DFT results

Within BEEF-vdW, Zn<sub>4</sub>CdS<sub>4</sub>Se in #82 is found to have a hole mass (harmonic mean over directions) of 0.345 m_e.
Within DFT (r2SCAN), the In<sub>Si</sub> defect in Y<sub>6</sub>Si<sub>2</sub>SbTe<sub>3</sub> in #2 (sublattice concentration 1/6) is found to have a density of states within about 0.4 eV of the Fermi level of 0.254 states/eV per atom.
Cs<sub>2</sub>Br<sub>2</sub>Cl<sub>3</sub>F in #156 was studied in DD-PBE0, where its calculated band gap equals 6.41 eV.
The V<sub>Br</sub><sup>0</sup> defect in a sheet of ScOBr (calculated in a cell of 24 atoms) was studied in DFT-LDA (remark: doubtful), where its electron affinity equals 4.32 eV.
The (010) facet of B<sub>4</sub>PAs<sub>2</sub>Sb in #8 (film thickness 3.4 Å) was studied in DFT (r2SCAN), where its ionization potential equals 5.52 eV.
Within PBEsol+DMFT, the C<sub>B</sub> defect (site 6 of 8) in Fe<sub>5</sub>Co<sub>3</sub>B<sub>8</sub> (iron cobalt boride) in #25 (12.5% C-doped) is found to have a largest lasting moment of a d shell in the paramagnet of 0.729 μB and a largest instantaneous moment of a d shell of 1.819 μB.
The (110) facet of V<sub>2</sub>Mo<sub>13</sub> intermetallic in #2 (film thickness 8.3 Å) was studied in r2SCAN+SOC, where its calculated band gap equals 0.00 eV.
The V<sub>Zn</sub><sup>0</sup> defect in Y<sub>2</sub>ZnAl intermetallic in #38 (calculated in a cell of 24 atoms) was studied in DFT-LDA, where its density of states within about 0.4 eV of the Fermi level equals 1.113 states/eV per atom.
Within HSE12s, the (110) surface of LaCoPdSb2 in P4/nmm (6.8 Å film) is found to have a density of states within about 0.2 eV of the Fermi level of 0.517 states/eV per atom.
Within HSE06+D3, AgAuCl<sub>4</sub> (silver gold chloride) in #15 is found to have a mean spacing of the layers of 5.562 Å.
Within DFT (r2SCAN), the (100) facet of LiO<sub>3</sub> (lithium oxide) in #44 (film thickness 5.4 Å) is found to have an electron affinity of 4.87 eV.
Within DFT-LDA, the Ni<sub>Co</sub> defect (6-fold site) in LaCo<sub>4</sub>B (lanthanum cobalt boride) in #191 (12.5% Ni-doped) is found to have a density of states within about 0.4 eV of the Fermi level of 1.277 states/eV per atom, a spin polarisation near the Fermi level of -37.67 %, a net spin moment of the cell of 4.539 μB and a largest spin moment on one atom of 1.444 μB.
Within r2SCAN+D3(BJ), the (100) surface of CaLa2As2 in P4/mbm (12.0 Å film) is found to have a density of states within about 0.2 eV of the Fermi level of 0.563 states/eV per atom.
Within hybrid DFT (HSE06), the (010) facet of Sr<sub>2</sub>SbSnP in #11 (film thickness 4.4 Å) is found to have a calculated band gap of 1.10 eV.
The Ru<sub>Ta</sub> defect in Ta<sub>4</sub>CuTe<sub>4</sub>Se<sub>4</sub> in #119 (sublattice concentration 1/8) was studied in optPBE-vdW, where its substitution energy equals 0.50 eV.
Within PET-OMat-S (machine-learned potential), Mn<sub>2</sub>Co<sub>3</sub>CuNi<sub>2</sub> intermetallic in #69 is found to have a shear modulus (Hill average) of 63.20 GPa, a Young's modulus (Hill average) of 165.2 GPa, a highest zone-centre vibration of the computed cell of 295.8 cm⁻¹, an energy of mixing from MnCo2Ni and MnCu2Ni in the P4/mmm structure of 17.52 meV/atom, a Poisson's ratio (Hill average) of 0.307 and a longitudinal speed of sound in a polycrystal of 5.159 km/s.
Within DFT (PBEsol), the Ag<sub>Rh</sub><sup>0</sup> defect in Ba<sub>8</sub>Rh<sub>3</sub>Ag intermetallic in #166 (calculated in a cell of 24 atoms) is found to have a density of states within about 0.4 eV of the Fermi level of 0.619 states/eV per atom.
Within DFT (r2SCAN), a neutral In-on-P antisite (site 3 of 3) in In5AlN3P3 in P3m1 (36-atom cell) is found to have a density of states within about 0.4 eV of the Fermi level of 0.142 states/eV per atom.
The V<sub>In</sub><sup>0</sup> defect (site 3 of 3) in Pd<sub>4</sub>AuIn<sub>3</sub> intermetallic in #123 (calculated in a cell of 32 atoms) was studied in r2SCAN+SOC, where its density of states within about 0.4 eV of the Fermi level equals 0.373 states/eV per atom.
Within DFT (r2SCAN), the (010) facet of TaO<sub>2</sub> (tantalum oxide) in #14 (film thickness 4.8 Å) is found to have a calculated smallest direct gap of 0.639 eV. Measurements on TaO2 (P42/mnm) find a band gap of 0.3 eV (film, spectroscopic ellipsometry).
Ga substituting for B in AlB2 in P6/mmm (1 in 48) was studied in OFR2, where its substitution energy equals 3.10 eV.
Within DFT-LDA, the (100) facet of Zr<sub>4</sub>CoPt intermetallic in #97 (film thickness 13.0 Å) (remark: doubtful: it includes the strain energy of another functional's geometry) is found to have a surface energy of 2.26 J/m².
Within PET-MAD-S 1.6+D3(BJ) (machine-learned potential), YClBr<sub>2</sub> in #12 is found to have a shear modulus (Hill average) of 5.91 GPa, a Young's modulus (Hill average) of 14.89 GPa and a Poisson's ratio (Hill average) of 0.259.
The (110) surface of RuCoGaGe in F-43m (4.2 Å film) was studied in DFT (PBEsol), where its surface energy equals 1.61 J/m².
Within DFT (r2SCAN), the (101) facet of Ba<sub>4</sub>SrZn<sub>5</sub> intermetallic in #123 (film thickness 11.6 Å) is found to have a mean distance to the nearest neighbour of 3.282 Å, a distance between the film's outermost nuclei of 10.91 Å and a shortest distance between two atoms of 2.654 Å.
N substituting for O in BaAuO2 in P63/mmc (1 in 16) was studied in DFT-LDA, where its density of states within about 0.4 eV of the Fermi level equals 1.088 states/eV per atom.
The (11-20) surface of HfZrAsP in P-3m1 (5.5 Å film) was studied in DFT (PBEsol), where its density of states within about 0.2 eV of the Fermi level equals 0.420 states/eV per atom.
Within GW (G0W0 from r2SCAN), the Ge<sub>Si</sub><sup>0</sup> defect (site 1 of 5) in Sn<sub>2</sub>Si<sub>5</sub>Ge<sub>7</sub> in #1 (calculated in a cell of 28 atoms) is found to have a calculated widest gap near the Fermi level of 0.842 eV and a calculated gap between filled and empty levels of 0.842 eV.
The (110) facet of RuRh<sub>2</sub>Pt intermetallic in #99 (film thickness 5.7 Å) was studied in DFT (r2SCAN), where its surface energy equals 2.61 J/m².
Within DFT (PBEsol), the (110) surface of NaLi2AsO4 in Pmn21 (8.4 Å film) is found to have a surface energy of 0.45 J/m².
The (001) facet of RuAsSe in #14 (film thickness 8.5 Å) was studied in DFT (PBEsol), where its surface energy equals 1.04 J/m².
Within DFT (r2SCAN), Sr<sub>4</sub>SiGeF<sub>16</sub> in #12 (remark: doubtful) is found to have a hole mass (harmonic mean over directions) of 2.735 m_e.